First-principles data

Li<sub>2</sub>BeTeBr<sub>2</sub> [P3m1, #156] by r2SCAN meta-GGA => average volume per atom 24 Å^3/atom
brownmillerite Sr<sub>2</sub>CoGaO<sub>5</sub> [Pnma, #62] by r2SCAN+U => average volume per atom 13 Å^3/atom
CsMnHfAsS2 [Cmcm] by r2SCAN+rVV10 => average volume per atom 25 Å^3/atom
FeHf<sub>2</sub>O<sub>5</sub> [Cmcm, #63] by DFT (PBE) => average volume per atom 14 Å^3/atom
SrRhC2 [Amm2] by r2SCAN meta-GGA => average volume per atom 16 Å^3/atom
NaH<sub>4</sub>BO<sub>4</sub> [P2, #3] by r2SCAN+rVV10 => average volume per atom 8 Å^3/atom; vs measured: NaH4BO4 (P21/c): volume = 8.88 Å³/atom (diffraction)
Al<sub>5</sub>CrO<sub>6</sub>(OH)<sub>6</sub> [P2<sub>1</sub>/m, #11] by r2SCAN+U => average volume per atom 7 Å^3/atom
BaAl2Te4 [P4/nbm] by r2SCAN meta-GGA => average volume per atom 36 Å^3/atom; vs measured: volume = 34.77 Å³/atom (diffraction)
RbScMo2O8 [P-3m1] by r2SCAN meta-GGA => average volume per atom 18 Å^3/atom
Li<sub>2</sub>Mn<sub>5</sub>As<sub>4</sub> [I-42m, #121] by r2SCAN+rVV10 => average volume per atom 19 Å^3/atom
Li<sub>2</sub>PtO<sub>3</sub> [C2/m, #12], treated as non-magnetic by r2SCAN meta-GGA => average volume per atom 9 Å^3/atom
rhombohedral Pb<sub>3</sub>(PO<sub>4</sub>)<sub>2</sub> [R-3m, #166] by DFT (PBE) => average volume per atom 14 Å^3/atom; vs measured: Pb3(PO4)2 (C2/c): volume = 15.05 Å³/atom (diffraction)
LiCuCoF<sub>6</sub> [P4<sub>2</sub>nm, #102] by r2SCAN+U => average volume per atom 11 Å^3/atom
LiBaTaSe4 [I-4] by r2SCANh => average volume per atom 31 Å^3/atom
Sr2CoMnO6 [I4/mmm] by r2SCAN meta-GGA => average volume per atom 11 Å^3/atom
UNF<sub>2</sub> [Cmcm, #63] by r2SCAN+rVV10 => average volume per atom 13 Å^3/atom
Na<sub>4</sub>ScO<sub>2</sub>F<sub>3</sub> [P6<sub>3</sub>mc, #186] by r2SCAN meta-GGA => average volume per atom 12 Å^3/atom
TiCoBe<sub>2</sub> [R-3m, #166] by r2SCAN meta-GGA => average volume per atom 11 Å^3/atom
Li<sub>2</sub>CrO<sub>4</sub> [Pmn2<sub>1</sub>, #31] by r2SCAN meta-GGA => average volume per atom 13 Å^3/atom; vs measured: Li2CrO4 (R-3): volume = 12.68 Å³/atom (diffraction)
KFe<sub>2</sub>F<sub>6</sub> [P-31c, #163] by r2SCAN+U => average volume per atom 16 Å^3/atom
V<sub>3</sub>Al [Pm-3m, #221] by r2SCAN meta-GGA => average volume per atom 14 Å^3/atom
KBiO<sub>2</sub> [Fdd2, #43] by r2SCAN+rVV10 => average volume per atom 18 Å^3/atom; vs measured: KBiO2 (C2/c): volume = 18.92 Å³/atom (diffraction)
CaCoN [P2<sub>1</sub>/c, #14] by r2SCAN meta-GGA => average volume per atom 14 Å^3/atom
LaP<sub>3</sub>O<sub>9</sub>·3H<sub>2</sub>O [P-6, #174] by r2SCAN+rVV10 => average volume per atom 11 Å^3/atom; vs measured: volume = 10.91 Å³/atom (298 K, diffraction)